Calculated properties

r2SCAN+rVV10 predicts that NbAg₂O₃ (#148) has a formation energy of -1.7 eV per atom.

r2SCAN+rVV10 gives copper germanium telluride (#44) a density of 6.11 g/cm³, a cohesive energy of 3.40 eV/atom and a states at Fermi level of 0.156 per eV per atom. Experimentally, Cu2GeTe3 (tetragonal) has a density of 6.13 g/cm³ (X-ray density from measured cell).

DFT (r2SCAN) predicts that Ni₃Ta₅Ba (#12) has a density of 10.44 g/cm³, an energy above competing phases of 108 meV/atom, a cohesive energy of 6.32 eV/atom and a states at Fermi level of 1.00 per eV per atom.

DFT (r2SCAN) predicts that TiCaC (#129) has a formation energy of -0.6 eV per atom.

DFT (r2SCAN) gives GaCr₈Ge₃C₄ (#194) a volume of 12 Å³ per atom.

r2SCAN+U predicts that CrVO4-type ferric phosphate has a volume of 11 Å³ per atom. Experimentally, FePO4 (P3121) has a volume of 13.73 Å³/atom (diffraction).

r2SCAN+rVV10 predicts that Ge₂Bi₅ (#143) has a density of 8.60 g/cm³, an energy above competing phases of 56 meV/atom and a cohesive energy of 2.92 eV/atom.

DFT (r2SCAN) gives Be₄CaCN₂ (#123) a volume of 8 Å³ per atom.